{"formula": "Ba2AlAs", "case": "(010) slab, around 8 Å in thickness, indices relative to the ordered structure's axes", "xc": "revPBE+D3(BJ)", "mean density of states in a window of roughly ±0.2 eV centred on E_F [states/eV per atom]": 1.000}
{"formula": "ordered PtGe0.5Si0.5(010) slab", "sg": "Pmc21, No. 26", "case": "18.2-Å-thick slab", "xc": "PET-OMAD-S (machine-learned potential)", "surface formation energy [J/m2]": 1.9}
{"formula": "InGa2As3", "sg": "P3m1", "case": "(11-20) surface, 8.2 Å film", "xc": "optB88-vdW", "ionization energy [eV]": 5.0}
{"formula": "millerite (nickel sulphide)", "sg": "R3m, No. 160", "case": "(11-20) surface, 9.4-Å-thick slab", "xc": "SevenNet-l3i5 (machine-learned potential)", "surface formation energy [J/m2]": 0.3}
{"formula": "zinc-blende indium monoantimonide", "sg": "F-43m, No. 216", "xc": "AM05", "remark": "doubtful: it includes the strain energy of another functional's geometry", "E_f [eV per atom]": -0.1, "lab value": "formation enthalpy -30.5 kJ/mol (zincblende, 300 K)"}
{"formula": "CoPt", "case": "(11-20) film, about 8 Å thick ({110} on the underlying cubic axes), with Ni for the outermost Co", "xc": "LDA", "⟨d_NN⟩ [angstrom]": 2.506, "geometric thickness (center to center of the outermost atoms) [angstrom]": 6.547, "d_NN between a substituted site and the rest of the film [angstrom]": 2.426}
{"formula": "ordered In0.75Ga0.25Sb", "sg": "Cm, No. 8", "xc": "PET-OMat-S (machine-learned potential)", "E_f [eV per atom]": -0.1}
{"formula": "CaMg3H8", "sg": "Immm, No. 71", "xc": "PET-OMat-S (machine-learned potential)", "bulk modulus B [GPa]": 44}
{"formula": "PbBi", "case": "(110) slab, roughly 12 Å in thickness, a {100} face of the cubic parent, outermost lead substituted with indium", "xc": "GGA-PBE", "remark": "doubtful", "mean density of states in a window of roughly ±0.2 eV centred on E_F [states/eV per atom]": 0.400}
{"formula": "KCl (muriate of potash)", "sg": "Pm-3m, No. 221", "xc": "HSE06@PBE", "computed energy band gap [eV]": 6.9, "lab value": "KCl (Fm-3m): band gap 8.4 eV (direct)"}
{"formula": "ordered In0.5Ga0.5N", "sg": "R3m, No. 160", "case": "neutral In-on-Ga antisite, 28-site supercell", "xc": "r²SCAN", "computed width of the largest electronic gap close to E_F [eV]": 0.525, "computed energy gap between occupied and unoccupied states [eV]": 0.525, "lab value": "In0.5Ga0.5N (alloy, wurtzite, P63mc): band gap 1.75 eV (film, 295 K, optical absorption)"}
{"formula": "zinc-blende ZnS(110) slab", "case": "11.6-Å-thick slab", "xc": "GGA-PBE", "surface formation energy [J/m2]": 0.4}
{"formula": "NbTiN2(10-10) slab", "sg": "P-3m1, No. 164", "case": "10.1-Å-thick slab", "xc": "PET-OMat-S (machine-learned potential)", "surface formation energy [J/m2]": 1.5}
{"formula": "Ge2WCrTe6", "sg": "R3, No. 146", "xc": "PBE+D3(BJ)", "remark": "doubtful", "net spin moment [μB per atom]": 0.5}
{"formula": "Ag9InGaBi", "sg": "P3", "case": "neutral Ag interstitial, 36-atom cell", "xc": "LDA", "mean density of states in a window of roughly ±0.4 eV centred on E_F [states/eV per atom]": 0.290}
{"formula": "cubic cadmium monosulfide", "sg": "F-43m, No. 216", "xc": "r²SCAN", "speed of sound (longitudinal, polycrystalline) [km s⁻¹]": 4.228, "polycrystalline shear wave velocity [km s⁻¹]": 1.918, "θ_D from elastic constants [K]": 218.7, "lab value": "CdS (P63mc): longitudinal speed of sound 4.5 km/s (single crystal, 300 K, piezoelectrically active mode), transverse speed of sound 1.8 km/s (300 K); CdS (wurtzite, P63mc): Debye temperature 219 K (0 K)"}
{"formula": "SrAu2(11-20) slab", "sg": "P6/mmm, No. 191", "case": "9.6-Å-thick slab", "xc": "GGA-PBE", "surface formation energy [J/m2]": 0.7}
{"formula": "BC8 carbon(001) slab", "case": "6.7-Å-thick slab passivated with hydrogen", "xc": "GGA-PBEsol", "ionization energy [eV]": 3.6}
{"formula": "ordered Ga0.6Al0.4As(100) slab", "sg": "Imm2, No. 44", "case": "6.1-Å-thick slab", "xc": "PET-MAD-S 1.6 (machine-learned potential)", "surface formation energy [J/m2]": 0.8}
{"formula": "In3GaSe2S2", "sg": "P3m1", "case": "Zn substituting for Ga, under -3% of biaxial strain in the (0001) plane, 1 in 4", "xc": "PBEsol+D3(BJ)", "computed energy gap between occupied and unoccupied states [eV]": 0.000}
{"formula": "ordered Si0.5Ge0.5", "sg": "P63/mmc, No. 194", "xc": "SevenNet-0 (machine-learned potential)", "average volume per atom [A^3/atom]": 22}
{"formula": "Hg2Zn3S4Se", "sg": "Cm", "case": "neutral Zn-on-Hg antisite (next to 4 S), 30-atom cell, from the pure elements", "xc": "GGA-PBE", "remark": "doubtful: it includes the strain energy of another functional's geometry", "formation enthalpy [eV]": -1.6}
{"formula": "ordered Mg0.2Zn0.8O", "sg": "R3m, No. 160", "case": "neutral O-site vacancy (site 1 of 5), 30-site supercell", "xc": "GGA-PBE", "average outward displacement of the defect's nearest neighbors [angstrom]": -0.113, "maximum host-atom displacement [angstrom]": 0.167}
{"formula": "HfZr4CN4", "sg": "R3m", "case": "P substituting for N (site 4 of 4), 25% P", "xc": "r²SCAN", "mean density of states in a window of roughly ±0.4 eV centred on E_F [states/eV per atom]": 0.306}
{"formula": "SrPdAuGe2", "sg": "F222, No. 22", "xc": "PET-MAD-S 1.6 (machine-learned potential)", "average volume per atom [A^3/atom]": 20}
{"formula": "Zn5SeTe4", "sg": "R3m", "case": "(11-20) surface, 6.4 Å film", "xc": "GGA-PBE", "conduction band minimum below the vacuum level [eV]": 3.5}
{"formula": "ordered AlP0.5As0.5(100) slab", "sg": "Pmn21, No. 31", "case": "3.9-Å-thick slab", "xc": "LDA", "conduction band minimum below the vacuum level [eV]": 4.0}
{"formula": "Cu2InAl3", "sg": "Fmm2", "case": "(110) surface, 8.6 Å film", "xc": "rVV10", "remark": "doubtful", "mean density of states in a window of roughly ±0.2 eV centred on E_F [states/eV per atom]": 0.359}
{"formula": "CdAl2S4 (cadmium aluminum sulfide)", "sg": "I41/amd, No. 141", "case": "Si substituting for Al, 1 of 8 replaced", "xc": "GGA-PBEsol", "computed width of the largest electronic gap close to E_F [eV]": 1.415, "computed energy gap between occupied and unoccupied states [eV]": 0.000, "lab value": "undoped CdAl2S4 (I-4): band gap 3.82 eV (single crystal, 295 K, transmittance and reflectance)"}
{"formula": "rock-salt lutetium monosulfide(110) slab", "sg": "Fm-3m, No. 225", "case": "7.5-Å-thick slab", "xc": "PBE+D3(BJ)", "vacuum work function [eV]": 3.2}
{"formula": "CoCu(11-20) slab", "sg": "P-6m2, No. 187", "case": "9.9-Å-thick slab", "xc": "PET-OMat-S (machine-learned potential)", "surface formation energy [J/m2]": 2.0}
{"formula": "Pb3S2Se(110) slab", "sg": "I4/mmm, No. 139", "case": "6.0-Å-thick slab", "xc": "LDA", "conduction band minimum below the vacuum level [eV]": 3.4}